Computed values

Compound & Space group & observed & Theory & Result \\
\hline
Rb2Zn3(SeO3)4 & P21/c & - & r²SCAN & lattice constant a 14.129 Å; lattice constant b 7.113 Å; lattice constant c 14.868 Å; cell angle β 94.88 degrees \\
W$_{5}$B$_{21}$ & No. 176 & - & GGA-PBEsol & lattice constant a 8.959 Å; lattice constant c 6.310 Å \\
antifluorite rubidium oxide & No. 225 & a = 6.74 Å (fluorite, X-ray diffraction) & MS2 & lattice constant a 6.714 Å \\
NbI$_{5}$ (niobium pentaiodide) & No. 2 & a = 7.591, b = 10.322, c = 6.977 Å (X-ray diffraction, on the paper's own axes) & rVV10 & lattice constant a 7.039 Å; lattice constant b 7.629 Å; lattice constant c 10.406 Å; cell angle α 108.72 degrees; cell angle β 90.87 degrees; cell angle γ 116.41 degrees \\
cubic silicon hexaboride & - & a = 4.13 Å (diffraction) & PBE0 & lattice constant a 4.113 Å \\
Cs$_{2}$Cd$_{3}$Te$_{4}$ & No. 72 & a = 6.667, b = 13.01, c = 15.39 Å (diffraction, on the paper's own axes) & BEEF-vdW & lattice constant a 6.952 Å; lattice constant b 13.527 Å; lattice constant c 15.979 Å \\
B1 sodium chloride & - & a = 5.63 Å (NaCl type, 298 K) & revPBE+D3 & lattice constant a 5.585 Å \\
Zr$_{5}$Sn$_{3}$ & No. 193 & a = 8.461, c = 5.777 Å (hexagonal Mn5Si3-type, powder XRD Rietveld refinement) & vdW-DF2 & lattice constant a 8.708 Å; lattice constant c 5.929 Å \\
SrMn$_{2}$As$_{2}$ & No. 164 & a = 4.29, c = 7.24 Å (trigonal, corrugated honeycomb Mn layers, single crystal, 5 K, single-crystal neutron diffraction) & optB88-vdW & lattice constant a 4.213 Å; lattice constant c 7.233 Å \\
CoGa2O4 & Imma & - & PBE+U & lattice constant a 5.871 Å; lattice constant b 6.017 Å; lattice constant c 8.460 Å \\
rock-salt ZrC & Fm-3m & a = 4.696 Å (cubic, 298 K) & vdW-DF-cx & lattice constant a 4.682 Å \\
InSb$_{2}$S$_{4}$Cl & No. 12 & a = 19.877, b = 3.852, c = 11.484 Å (293 K, X-ray diffraction, on the paper's own axes) & GGA-PBEsol & lattice constant a 19.836 Å; lattice constant c 11.417 Å; cell angle β 118.96 degrees \\
KFeO2 & Pbca & a = 5.577, b = 11.227, c = 15.89 Å (diffraction, on the paper's own axes) & optB86b-vdW & lattice constant a 5.524 Å; lattice constant b 11.107 Å; lattice constant c 15.897 Å \\
Ti$_{5}$Si$_{3}$ (pentatitanium trisilicide) & No. 193 & a = 7.47 Å (hP16) & OFR2 & lattice constant a 7.416 Å; lattice constant c 5.086 Å \\
Rb$_{2}$CO$_{3}$ (rubidium carbonate) & No. 14 & - & DFT-LDA & lattice constant a 5.733 Å; lattice constant b 9.905 Å; lattice constant c 6.983 Å; cell angle β 99.65 degrees \\
B1 lithium fluoride & - & a = 4.02 Å & r2SCAN+rVV10 & lattice constant a 3.974 Å \\
NaBa$_{2}$Cu$_{3}$S$_{5}$ & No. 12 & - & r2SCAN-L & lattice constant a 16.521 Å; lattice constant b 5.535 Å; lattice constant c 10.360 Å; cell angle β 98.46 degrees \\
tetragonal erbium phosphate & - & a = 6.863, c = 6.007 Å (zircon) & SCAN & lattice constant a 6.804 Å; lattice constant c 5.956 Å \\
CuSCN (copper(I) thiocyanate) & No. 61 & a = 6.662, b = 10.994, c = 7.224 Å (diffraction, on the paper's own axes) & revPBE & lattice constant a 6.862 Å; lattice constant b 11.098 Å; lattice constant c 7.394 Å \\
Hg$_{2}$SO$_{4}$ (mercurous sulfate) & No. 13 & a = 6.277, b = 4.429, c = 8.36 Å (single crystal, 295 K, single-crystal X-ray diffraction, on the paper's own axes) & GGA-PBE & lattice constant a 6.297 Å; lattice constant b 4.714 Å; lattice constant c 8.740 Å; cell angle β 92.33 degrees \\
zirconium tin carbide MAX phase & - & a = 3.358, c = 14.57 Å (211 MAX phase) & BLYP & lattice constant a 3.435 Å; lattice constant c 14.825 Å \\
Nb5Ga3 & I4/mcm & a = 10.306, c = 5.07 Å (W5Si3 type) & vdW-DF-cx & lattice constant a 10.262 Å; lattice constant c 5.028 Å \\
BaLa2In2Se7 & Pbam & - & r²SCAN & lattice constant a 12.228 Å; lattice constant b 13.060 Å; lattice constant c 4.225 Å \\
orthorhombic copper monotelluride & - & a = 3.154, b = 4.093, c = 6.962 Å (vulcanite, orthorhombic Pmmn, on the paper's own axes) & r²SCAN & lattice constant a 3.274 Å; lattice constant b 3.984 Å; lattice constant c 7.372 Å \\